Calculated properties

[HSE06] Au3Ag8 [C2/m]: theoretical band gap Eg = 0.00 eV
[HISS] Mg2RhNiSb2 [Ibam], (010) surface, 6.2 Å film: theoretical band gap Eg = 0.00 eV
[rev-vdW-DF2] ordered SnS₁.₅Te₀.₅ [C2/m], 2D sheet, 2-layer-thick film: theoretical band gap Eg = 0.60 eV
[HSE06] NbPd2, (010) film, about 10 Å thick: theoretical band gap Eg = 0.00 eV
[PBEsol] Mg₃YSc₃ [P6₃/m], (0001) slab, 10.5 Å slab: theoretical band gap Eg = 0.00 eV
[HISS] Co₃Al₄ [R3m], (11-20) slab, 4.1 Å slab: theoretical band gap Eg = 0.00 eV
[HSE06] SrCaSe₃S [Aem2]: theoretical band gap Eg = 1.53 eV
[HSE12s] Li3BrI2 [Imm2]: theoretical band gap Eg = 5.29 eV
[r²SCAN] ordered Ta₀.₆₂₅Nb₀.₃₇₅ [P4/mmm], (110) slab, 4.6 Å slab: theoretical band gap Eg = 0.00 eV
[HSE06] Na₃Ca₂BiO₆ [Fddd]: theoretical band gap Eg = 3.44 eV
[r²SCAN] Mg₂HgZnSe₄ [Cm]: theoretical band gap Eg = 1.02 eV
[PBEsol+D3] LiCN4H2O [P-1]: theoretical band gap Eg = 4.48 eV
[LDA] NiAl4 [I4/mmm], (110) surface, 7.8 Å film: theoretical band gap Eg = 0.00 eV
[HSE12s] Sc3GeS2, (001) film, about 11 Å thick ({110} on the underlying cubic axes), with Al for the outermost Sc: theoretical band gap Eg = 0.00 eV
[HSEsol] BeZn₄Te₅ [I-4]: theoretical band gap Eg = 2.45 eV
[HSE12s] Ni₃Al [Pmmn]: theoretical band gap Eg = 0.00 eV [experiment: Ni3Al (phase not stated): band gap 0 eV (metallic, no gap)]
[HSE12s] InGa5TeSe5 [Cm], sheet, 1 layer: theoretical band gap Eg = 2.59 eV
[HSE12s] Ni2CuAl [Pmmm], (110) surface, 8.2 Å film: theoretical band gap Eg = 0.00 eV
[PBEsol] Co₄Ni [C2/m], (100) slab, 3.5 Å slab: theoretical band gap Eg = 0.00 eV
[SOGGA] Sc₅TiIn₆ [Immm], (001) slab, 19.9 Å slab: theoretical band gap Eg = 0.00 eV
[r²SCAN] MnAlSi [Pnma], (010) surface, 9.1 Å film (remark: doubtful): theoretical band gap Eg = 0.00 eV
[PBEsol+DMFT] CoPtZn₂ [Fm-3m], (110) slab, 4.2 Å slab: theoretical band gap Eg = 0.00 eV
[TPSSh] FeSi2 [P42/mnm]: theoretical band gap Eg = 0.90 eV [experiment: FeSi2 (β, Cmce): band gap 0.86 eV (77 K, indirect, optical measurements)]
[HSE06] RuIr4 [I4/m], (110) surface, 4.3 Å film: theoretical band gap Eg = 0.00 eV
[rev-vdW-DF2] TiWN [I4₁md], (110) slab, 8.9 Å slab: theoretical band gap Eg = 0.00 eV
[r2SCAN+D3(BJ)] BaZrO₃ [R-3c], (10-10) slab, 6.8 Å slab: theoretical band gap Eg = 4.50 eV [experiment: bulk BaZrO3 (cubic perovskite, Pm-3m): band gap 4.8 eV (powder, UV-visible spectroscopy)]
[HSE06] Mg2La3Au3Sn [Amm2], (010) surface, 13.1 Å film: theoretical band gap Eg = 0.00 eV
[HSE06] RuRh2Pd [P4/mmm], (110) surface, 5.7 Å film: theoretical band gap Eg = 0.00 eV
[HSEsol+SOC] ZrCo₂P₂ [P-3m1]: theoretical band gap Eg = 0.00 eV
[HSE12s] YWN₃ [C2/m], (010) slab, 7.1 Å slab: theoretical band gap Eg = 1.89 eV
[r²SCAN] KScTi₂O₆ [C2/c]: theoretical band gap Eg = 3.83 eV
[HSE12s] Ta₂Mo₅ [R-3m]: theoretical band gap Eg = 0.00 eV